[r2SCAN meta-GGA] O4 Si1 Sn1 (C222₁, #20) (remark: doubtful: it includes the strain energy of another functional's geometry): formation energy = -2.2 eV per atom
[DFT-LDA] La1 O6 Pb2 Ta1 (R3, #146): calculated smallest direct gap = 2.346 eV
[DFT-LDA] Cu2Cl3 (R-3c): volume = 17 Å³ per atom
[PBE0@PBE] Mg2 Na4 S3 Se1 (Fmm2, #42), under uniaxial strain of +4.5% in the [010] direction: calculated smallest direct gap = 4.158 eV
[GGA-PBEsol] SrPbCuO3 (Imm2), at 2.5 GPa: density of states within about 0.2 eV of the Fermi level = 0.125 states/eV per atom
[PBE+D3(BJ)] Al4 S2 Se1 Te1 (P3m1, #156), under uniaxial strain of +2% in the [11-20] direction: energy relative to the unstrained cell = 2.372 meV/atom, uniaxial stress, positive in tension = 1.620 GPa
[r2SCAN+D3(BJ)] Ga4 S3 Se1 (P3m1, #156), -0.8% equibiaxial strain in (0001): volume = 22 Å³ per atom
[rev-vdW-DF2] Ag1 Al1 Te2 (Amm2, #38), under 2 GPa pressure: density of states within about 0.2 eV of the Fermi level = 0.244 states/eV per atom, mean Fermi velocity = 8.880 10⁵ m/s
[r2SCAN meta-GGA] Ge2 O8 Si1 Sn1 (P2/m, #10), +1% equibiaxial strain in (001): calculated smallest direct gap = 2.336 eV
[GGA-PBEsol] O6 Sr2 Ti1 Zr1 (Amm2, #38), under 2 GPa pressure: volume = 13 Å³ per atom
[GGA-PBE] Au9 B5 Cr3 (Amm2, #38): lattice constant a = 3.164 Å, lattice constant b = 15.83 Å, lattice constant c = 9.755 Å
[GGA-PBE] Ag1 Cu1 Sn1 (I4/mmm, #139), under uniaxial strain of +2% in the [110] direction: density of states within about 0.2 eV of the Fermi level = 0.346 states/eV per atom, energy relative to the unstrained cell = 1.467 meV/atom, uniaxial stress, positive in tension = 0.976 GPa
[PET-OMat-S (machine-learned potential)] Hg1 Mg3 S2 Te2 (P3m1, #156) (remark: without LO-TO splitting): highest zone-center phonon frequency = 358 cm⁻¹
[GLLB-SC] Al3 O6 Y1 (C2/m, #12): mean electron effective mass = 0.45 electron masses
[MACE-MPA-0 (machine-learned potential)] In1 Li1 Se2 (P3m1, #156): elastic constant C44 = 8.96 GPa, Poisson's ratio (Hill average) = 0.320, longitudinal speed of sound in a polycrystal = 3.250 km/s, transverse speed of sound in a polycrystal = 1.672 km/s, elastic Debye temperature = 185.4 K [experiment: In1 Li1 Se2 (Pna21): Debye temperature 265 K (calorimetric, adiabatic microcalorimetry from 2 K)]
[DFT-LDA] Ga5AlAs6 (P3m1): calculated band gap = 0.6 eV
[MACE-MPA-0 (machine-learned potential)] Cu1 La2 O6 Ti1 (Fm-3m, #225) (remark: without LO-TO splitting): highest zone-center phonon frequency = 750 cm⁻¹
[GGA-PBE] In1 Li1 S2 (P3m1, #156): formation energy = -0.9 eV per atom
[r2SCAN meta-GGA] Ge5C7 (Cm), -0.75% biaxial strain in the (010) plane: longest distance from C to its first shell of neighbours = 2.193 Å, strain normal to the (010) plane = 0.452 %
[PBE+D3(BJ)] S2 Sb2 Te1 (I4/mmm, #139), under 4.5 GPa pressure: calculated band gap = 0.0 eV
[GGA-PBEsol] awaruite (Ni₃Fe): density of states within about 0.2 eV of the Fermi level = 0.757 states/eV per atom, spin polarisation near the Fermi level = -58.88 %, shear modulus (Hill average) = 107.2 GPa, Young's modulus (Hill average) = 277.2 GPa, elastic constant C11 = 314.0 GPa, elastic constant C12 = 178.0 GPa [experiment: C11 246 GPa (298 K), C12 148 GPa (298 K)]
[GGA-PBE] Al1 As3 In2 (I-4m2, #119), -3.6% equibiaxial strain in (110) (remark: without LO-TO splitting): highest zone-center phonon frequency = 338 cm⁻¹
[GGA-PBEsol] Ga1 In2 N8 Sc5 (Cm, #8): hole mass (harmonic mean over directions) = 0.759 m_e
[PET-OMAD-S (machine-learned potential)] Al1 In1 O6 Sc2 (R3, #146), +0.5% equibiaxial strain in (0001): energy relative to the unstrained cell = 0.639 meV/atom, mean in-plane stress, positive in tension = 1.868 GPa